{"compound": "Sn2S3Se", "space_group": "Cm", "system": "Cm order with 42% unlike pairs", "method": "PBE+D3(BJ)", "D_calc [g/cm^3]": 4.921, "mean nearest-neighbour (NN) spacing [angstrom]": 2.604, "unit-cell parameter a [angstrom]": 24.28, "lattice parameter b [angstrom]": 3.708, "unit-cell parameter c [angstrom]": 6.412, "lattice angle β of the conventional cell [°]": 105.2}
{"compound": "tetragonal ZnCdS₂", "space_group": "No. 115", "system": "on the lattice of CdZnSe2", "method": "PBEsol", "GH [GPa]": 24.60, "Hill Young's modulus EH [GPa]": 59.73, "elastic constant C11 [GPa]": 71.18, "elastic constant C12 [GPa]": 8.35, "elastic constant C13 [GPa]": 23.76}
{"compound": "tetragonal TiBaO₃", "space_group": "No. 99", "method": "r²SCAN", "volume [Å^3/atom]": 13, "lab value": "volume = 12.85 Å³/atom (diffraction)"}
{"compound": "trigonal WNbCN", "space_group": "No. 156", "system": "+2.25% biaxial strain in the (0001) plane", "method": "PBE", "relative change in the (0001) interplanar spacing [%]": -0.766}